Calculated properties

DFT (r2SCAN) gives the (102) surface of ZnBeS2 (I-42d) a surface formation energy of 0.6 J/m2.

DFT (r2SCAN) predicts that K8Ba7Nb8PoS32 (P1) has a mean atomic volume of 30 Å³ per atom.

r²SCANh gives monoclinic calcium zinc molybdenum oxide CaZnMoO₅ (#12) a magnetic moment of 0.0 μB per atom.

DFT (r2SCAN) gives Sc2Mg13Si (P21/m) a formation energy of -0.1 eV/atom.

r²SCAN+rVV10 predicts that a (111)-oriented surface of orthorhombic Y₂MgPo₄ (#62) has a surface formation energy of 0.5 J/m2.

DFT (r2SCAN) gives orthorhombic lithium gallium telluride LiGaTe₂ (#33) a mean atomic volume of 30 Å³ per atom.

r²SCAN+rVV10 gives a (20-1)-oriented surface of monoclinic cesium tungsten sulfide CsWS₃ (#12) a surface formation energy of 0.2 J/m2.

DFT (r2SCAN) predicts that Nb4WSi3 (I4/mcm) has a calculated band gap E_g of 0.0 eV.

DFT (r2SCAN) gives a (001)-oriented surface of tetragonal manganese iron cobalt arsenide Mn₃FeCo₄As₂ (#139) a surface formation energy of 0.8 J/m2.

r²SCAN+rVV10 predicts that CsY3Ga2Te4 (P2/m) has a bulk elastic modulus of 26 GPa.

r²SCAN, against HSE06's band edges gives Sr on Y's site in delafossite YCuO2 (R-3m) a dopant acceptor level above the VBM of 0.63 eV and a deepest defect level measured from the nearest band edge of 0.63 eV.

DFT (r2SCAN) predicts that rhombohedral zinc titanium niobium nitride Zn₂Ti₃Nb₂N₄ (#166) has a calculated density of 6.67 g/cm³, a decomposition energy ΔE_d (compound minus competing phases) of 95 meV/atom, a cohesive energy of 5.74 eV/atom and a Fermi-level density of states of 0.35 per eV per atom.

DFT (r2SCAN) predicts that a (110)-oriented surface of orthorhombic strontium thorium oxide Sr₂ThO₄ (#55) has a surface formation energy of 1.0 J/m2.

DFT (r2SCAN) gives La6TaN8 (Fm-3m) (remark: the magnetic order is undecided) a maximum atomic magnetic moment μ_max of 0.13 μB, a magnetization of 0.04 T and a magnitude of the spin polarisation P at the Fermi energy of 70 %.

r²SCAN+rVV10 predicts that orthorhombic Y₂SeS₂ (#73) has a calculated band gap E_g of 2.3 eV.

DFT (r2SCAN) predicts that rhombohedral palladium scandium oxide PdScO₂ (#166) has a shear modulus of 55 GPa and a modulus of elasticity in tension of 147 GPa.

the study of a defect (r²SCAN+rVV10, along one configuration coordinate) gives P on the S site in monoclinic hafnium sulfide HfS₃ (#11) a Huang-Rhys factor of the defect of 9.4 and a RT width of the acceptor PL band of 0.30 eV.

DFT (r2SCAN) predicts that trigonal palladium boride Pd₉B (#162) (remark: the magnetic order is undecided) has a magnetic moment of 0.1 μB per atom.

DFT (r2SCAN) predicts that tetragonal Ca₃Zn₂Ta₂SiO₁₂ (#142) has a formation energy of -3.0 eV/atom.

DFT (r2SCAN) predicts that rhombohedral aluminum chromium oxide AlCr₃O₆ (#146) has a calculated E_g^dir of 2.73 eV.

hybrid DFT (HSE06) predicts that orthorhombic strontium lanthanum gallium oxide SrLaGa₃O₇ (#35) has a calculated band gap E_g of 5.0 eV.

DFT-PBEsol predicts that tetragonal ThSiS₄ (#88) has a bulk elastic modulus of 91 GPa.

r²SCAN+rVV10 predicts that trigonal Cd₂SF₂ (#164) has a magnetic moment of 0.0 μB per atom.

a hybrid's calculation of manganese's light (HSE06 ΔSCF on r²SCAN+U's structure, scaled to measurement) predicts that cubic cadmium aluminum fluoride Cd₃Al₂F₁₂ (#230) has an emission energy E_em of Mn²⁺ of 2.44 eV.